Simulation summary

Within HSE06+D3(BJ), C10H8Cl2CuI2N2 [P-1] (+1% uniaxial strain along [100]) is found to have a magnetic moment per atom of 0.04 μ_B/atom.
Within r²SCAN-L, tetragonal PbV2BaO6 [P4/mmm] is found to have a magnetic moment per atom of 0.20 μ_B/atom.
Within DFT (LDA), Pt2FeCo [Imm2] is found to have a magnetic moment per atom of 1.32 μ_B/atom.
triclinic CrAlCa2F10 [P-1] was studied in SCAN0, where its magnetic moment per atom equals 0.21 μ_B/atom.
Within LDA+U, tetragonal Fe3GeO4 [I-42m] (remark: not the ground state) is found to have a magnetic moment per atom of 1.50 μ_B/atom.
cubic SnRuMn2 [F-43m] (↑↑↓↓ spin order) was studied in OFR2, where its magnetic moment per atom equals 0.00 μ_B/atom.
Within DFT-PBEsol, tetragonal GaPt2Fe [I4/mmm] (uniaxially strained by +2% along [001]) is found to have a magnetic moment per atom of 0.83 μ_B/atom.
rhombohedral Ir3MnO8 [R-3m] (+2% uniaxial deformation along [11-20], cell otherwise fixed) was studied in MS-B86bl, where its magnetic moment per atom equals 0.19 μ_B/atom.
Cu2CrSiSe4 [Pmn21] was studied in DFT-r2SCAN, where its magnetic moment per atom equals 0.50 μ_B/atom.
triclinic C20H12N4NiS8 [P-1] (pressurized to 4 GPa) was studied in rVV10, where its magnetic moment per atom equals 0.01 μ_B/atom.
orthorhombic Cr2Nb2TaN5 [Imm2] was studied in HSE12, where its magnetic moment per atom equals 0.47 μ_B/atom.
orthorhombic Au3FeF7 [Cmmm] was studied in AM05, where its magnetic moment per atom equals 0.37 μ_B/atom.
Na2UBr6 [Fm-3m] was studied in TM, where its magnetic moment per atom equals 0.22 μ_B/atom.
Within WC, orthorhombic CoMg3O4 [Cmmm] is found to have a magnetic moment per atom of 0.37 μ_B/atom.
Within DFT-PBEsol, monoclinic VZrSi2O7 [C2] (ferromagnetic (010) sheets with alternating magnetization) is found to have a magnetic moment per atom of 0.00 μ_B/atom.
tetragonal V2KS2O [P4/mmm] (+1.6% (001) biaxial strain, out-of-plane dimension fixed) was studied in DFT-PBEsol, where its magnetic moment per atom equals 0.00 μ_B/atom.
Within BEEF-vdW, hexagonal CrNbZrC [P-6m2] is found to have a magnetic moment per atom of 0.21 μ_B/atom.
orthorhombic Ni14PtFe [Amm2] (under biaxial strain of -0.75% in the (100) plane) was studied in DFT-PBEsol, where its magnetic moment per atom equals 0.71 μ_B/atom.
Fe3Co2Al3 [R3m] (at 6 GPa) was studied in DFT-r2SCAN (remark: doubtful), where its magnetic moment per atom equals 0.50 μ_B/atom.
monoclinic TlMoOCl4 [C2] was studied in r²SCAN50, where its magnetic moment per atom equals 0.14 μ_B/atom.
V2CrRh5 [Imm2] was studied in DFT-PBEsol, where its magnetic moment per atom equals 0.04 μ_B/atom.
Within OFR2, hexagonal Fe3GeTe2 [P63/mmc] is found to have a magnetic moment per atom of 1.12 μ_B/atom. Experimentally, it has a saturation moment per atom of 0.7391 μB (2 K, vibrating-sample magnetometry).
Within DFT (LDA), PuMg2 [Fd-3m] is found to have a magnetic moment per atom of 2.00 μ_B/atom.
Within DFT-r2SCAN, GdPdSn [P-62m] (on the lattice of GdPdAl) is found to have a magnetic moment per atom of 2.46 μ_B/atom.
Co4Pd5Ni [P2/m] was studied in DFT-PBEsol, where its magnetic moment per atom equals 0.99 μ_B/atom.
cubic CrBaSe3 [Pm-3m] (keeping the BaMoSe3 lattice) was studied in r²SCAN+SOC, where its magnetic moment per atom equals 0.57 μ_B/atom.
FeSi [P21/c] was studied in r²SCAN+rVV10, where its magnetic moment per atom equals 0.48 μ_B/atom. Experiment gives FeSi (phase not stated) a saturation moment per atom of 0.1 μB (5 K, disordered alloy, per Fe atom, magnetisation measurements).
tetragonal Pd5MnAs [P4/mmm] (-3% (001) biaxial strain, out-of-plane dimension fixed) was studied in v2-sregTM (remark: not the ground state), where its magnetic moment per atom equals 0.00 μ_B/atom.
Within SCAN+rVV10, rhombohedral FeCl2F6 [R-3] is found to have a magnetic moment per atom of 0.22 μ_B/atom.
Within DFT-r2SCAN, orthorhombic Co4HfSc3 [Pmmm] is found to have a magnetic moment per atom of 0.20 μ_B/atom.
trigonal BiRhBaO6 [P-31c] was studied in DFT-PBEsol, where its magnetic moment per atom equals 0.22 μ_B/atom.
hexagonal PbFe3 [P63/mmc] (keeping the Fe3Sn lattice) was studied in DFT-r2SCAN, where its magnetic moment per atom equals 1.98 μ_B/atom.